First-principles data

VNbCN (R3m); DFT-PBEsol; formation energy per atom -0.87 eV atom⁻¹
strontium diboride (SrB<sub>2</sub>) (P6/mmm, hexagonal); DFT-r2SCAN; formation energy per atom 0.12 eV atom⁻¹
Zr<sub>2</sub>NbCN<sub>2</sub> (P3m1, trigonal); DFT-PBE (remark: doubtful: it includes the strain energy of another functional's geometry); formation energy per atom -1.34 eV atom⁻¹
ordered Si<sub>0.5</sub>Ge<sub>0.5</sub> (P-6m2, hexagonal); rSCAN; formation energy per atom 0.03 eV atom⁻¹
Hf<sub>2</sub>CP (R3m, rhombohedral); r2SCAN+D3(BJ)-ATM (remark: doubtful: it includes the strain energy of another functional's geometry); formation energy per atom -0.62 eV atom⁻¹
Sr<sub>4</sub>H<sub>4</sub>Br<sub>3</sub>Cl (I4mm, tetragonal); PET-OMAD-S (machine-learned potential); formation energy per atom -1.53 eV atom⁻¹
AlWCAs (P3m1, trigonal); DFT-PBEsol; formation energy per atom 0.35 eV atom⁻¹
β-brass (CuZn) (Pm-3m); PET-OMAD-S (machine-learned potential); formation energy per atom -0.11 eV atom⁻¹; vs measured: formation enthalpy = -23 kJ/mol
SrAl<sub>2</sub>Si<sub>2</sub> (P-3m1, trigonal); DFT-r2SCAN; formation energy per atom -0.36 eV atom⁻¹
MoNb<sub>2</sub>N<sub>3</sub> (P-6m2, hexagonal); PET-OMAD-S (machine-learned potential); formation energy per atom -1.08 eV atom⁻¹
rock-salt scandium phosphide; DFT-PBE; formation energy per atom -1.58 eV atom⁻¹; vs measured: formation enthalpy = -343 kJ/mol (298 K, Knudsen effusion at 1767-2209 K)
ordered Al<sub>0.25</sub>Sc<sub>0.25</sub>In<sub>0.5</sub>N (R3m, rhombohedral); PET-OMat-S+D3(BJ) (machine-learned potential); formation energy per atom -0.73 eV atom⁻¹
TaNb (P4/nmm); DFT-r2SCAN; formation energy per atom 0.00 eV atom⁻¹
InB<sub>2</sub>P<sub>3</sub> (I-4m2, tetragonal); DFT-PBEsol; formation energy per atom -0.05 eV atom⁻¹
HfZrCAs (P4/mmm, tetragonal); DFT-r2SCAN; formation energy per atom -0.72 eV atom⁻¹
TaInS<sub>2</sub> (P-6m2, hexagonal); r2SCAN+SOC; formation energy per atom -1.02 eV atom⁻¹
CsRb<sub>2</sub>Cl<sub>3</sub> (P-3m1, trigonal); DFT-PBEsol; formation energy per atom -1.95 eV atom⁻¹
antiperovskite Ni<sub>3</sub>CdN; DFT-PBE (remark: doubtful: it includes the strain energy of another functional's geometry); formation energy per atom -0.04 eV atom⁻¹
YLiGe (P6<sub>3</sub>mc, hexagonal); PET-OMat-S (machine-learned potential); formation energy per atom -0.72 eV atom⁻¹
ordered Ti<sub>0.5</sub>Zr<sub>0.5</sub>Ni (Fm-3m, cubic); SevenNet-0 (machine-learned potential); formation energy per atom -0.34 eV atom⁻¹
ordered W<sub>0.5</sub>Mo<sub>0.5</sub>N (P3m1, trigonal); DFT-PBEsol; formation energy per atom -0.25 eV atom⁻¹
B11 ZrAg (P4/nmm); rVV10; formation energy per atom -0.13 eV atom⁻¹
TiAgCuAl (P4mm, tetragonal); SevenNet-0 (machine-learned potential) (remark: doubtful: it relaxed to a cell whose proportions differ from the given one's by over 8%); formation energy per atom -0.21 eV atom⁻¹
L12 Au<sub>3</sub>Cu; PET-OMat-S (machine-learned potential); formation energy per atom -0.03 eV atom⁻¹; vs measured: Au3Cu (phase not stated): formation enthalpy = -16.1 kJ/mol (298 K)